SevenNet-0 (machine-learned potential) run on ordered AlP₀.₇₅As₀.₂₅ (R3̄m) finished: mean atomic volume = 16.7 Å³/atom
PBEsol run on Fe1 La1 Ni4 (P6̄m2), ε_biax = +2.4% in the (112̄0) plane finished: mean atomic volume = 14.2 Å³/atom
MACE-MPA-0 (machine-learned potential) run on Al1 H4 Rb1 (I4̄m2) finished: mean atomic volume = 17.2 Å³/atom
PBEsol run on ordered Zr₀.₂₅Hf₀.₇₅O₂ (Cm) finished: mean atomic volume = 13.9 Å³/atom
GFN1-xTB (tight binding) run on Ge1 Si5 (C2/m) finished: mean atomic volume = 22.4 Å³/atom
vdW-DF-cx run on LaYC2I2 (Cm) finished: mean atomic volume = 25.8 Å³/atom
PET-OMat-S (machine-learned potential) run on Zr4TiN5 (C2/m), +3% biaxial strain in the (001) plane finished: mean atomic volume = 12.2 Å³/atom
PBEsol run on Al1 In2 O6 Sc1 (R3) finished: mean atomic volume = 11.3 Å³/atom
PET-OMAD-S (machine-learned potential) run on Sr4Bi3 (I-43d) finished: mean atomic volume = 36.0 Å³/atom; vs experimental value: volume 36.81 Å³/atom (diffraction)
PBEsol run on SrRuO3 (Pnma), -1.2% biaxial strain in the (100) plane finished: mean atomic volume = 11.8 Å³/atom; vs experimental value: unstrained SrRuO3 (Pnma): volume 12.08 Å³/atom (diffraction)
r2SCAN run on Mo1 Ru1 V2 (Fm3̄m) finished: mean atomic volume = 13.8 Å³/atom
PET-OMat-S (machine-learned potential) run on Co2 Ge4 Ni1 Pd1 (Pm), +2% strain applied along the [010] axis finished: mean atomic volume = 14.2 Å³/atom
WC run on Mo1 N2 V1 (P3̄m1), ε_biax = +1.5% in the (0001) plane finished: mean atomic volume = 9.4 Å³/atom
r²SCAN+rVV10 run on W3MoS8 (P-6m2), +1% uniaxial strain along [1-100] finished: mean atomic volume = 18.2 Å³/atom
PBE+U run on t-HfO₂ finished: mean atomic volume = 11.4 Å³/atom; vs experimental value: HfO2 (P21/c): volume 11.53 Å³/atom (diffraction)
r2SCAN run on Li3 O4 Ta1 (Pmn2₁), +1% strain applied along the [001] axis finished: mean atomic volume = 11.2 Å³/atom; vs experimental value: unstrained Li3 O4 Ta1 (C2/c): volume 9.43 Å³/atom (293 K, diffraction)
PBE+D4 run on 3C-SiC, ε_biax = -1.5% in the (110) plane finished: mean atomic volume = 10.0 Å³/atom; vs experimental value: unstrained SiC (F-43m): volume 10.35 Å³/atom (diffraction)
PBEsol run on C3 Fe17 Sc2 (R3̄m), +1.2% strain applied along the [0001] axis finished: mean atomic volume = 11.2 Å³/atom
vdW-DF-cx run on hcp Mg (P63/mmc), -0.8% biaxial strain in the (11-20) plane finished: mean atomic volume = 22.6 Å³/atom; vs experimental value: unstrained Mg (P63/mmc): volume 23.24 Å³/atom (diffraction)
SevenNet-0 (machine-learned potential) run on La2Co3AuSi4 (P-4m2) finished: mean atomic volume = 16.9 Å³/atom
MACE-MPA-0 (machine-learned potential) run on O4 Ru1 Sr1 Zn1 (I4mm) finished: mean atomic volume = 13.2 Å³/atom
PBE run on Bi1 Te1 (R3̄m) finished: mean atomic volume = 33.7 Å³/atom; vs experimental value: Bi1 Te1 (P-3m1): volume 33.89 Å³/atom (diffraction)
PBEsol run on Ge2HfSnO6 (I4/m) finished: mean atomic volume = 12.5 Å³/atom
PET-OMat-S (machine-learned potential) run on Ge3 Ni2 Pt4 (Amm2), +1% strain applied along the [001] axis (remark: doubtful: it relaxed to a cell whose proportions differ from the given one's by over 8%) finished: mean atomic volume = 15.0 Å³/atom